Simulation summary

Within GW (G₀W₀@PBE), α-CsCl (space group Pm-3m) (-0.75% biaxial strain in the (110) plane) is found to have a computed energy band gap of 7.50 eV. When unstrained CsCl (Pm-3m) is measured, the band gap is 8.3 eV.

CaGa2HfO6 (space group R-3) (at 3 GPa) was studied in r2SCAN meta-GGA, where its effective mass of electrons equals 0.42 m_e.

Within DFT (PBE), tetragonal W5Si3 (+2% uniaxial strain along [001], other dimensions held) is found to have a computed energy band gap of 0.00 eV. In the lab, unstrained W5Si3 (I4/mcm) shows a band gap of 0 eV (a metal, no gap).

Within DFT (PBEsol), defect chalcopyrite HgGa2S4 (space group I-4) (+2% uniaxial strain along [001]) is found to have an average transverse strain of -0.758 %.

Within DFT-LDA, rhombohedral ScSb3Se4Te2 (space group R3m) (-1% biaxial strain in the (0001) plane) is found to have a computed minimum vertical band gap of 0.483 eV.

orthorhombic PtRu6CuAl8 (space group Pmmm) was studied in SevenNet-l3i5 (machine-learned potential), where its minimum optical phonon frequency ω_min at the Γ point (imaginary modes negative) equals 51.76 cm-1.

trigonal Hf3SnSe8 (space group P-3m1) was studied in HSE06@PBE, where its computed energy band gap equals 0.99 eV.

Within DFT (PBEsol), rhombohedral In4NPAs2 (space group R3m) is found to have a mean atomic volume of 24.1 Å³ per atom.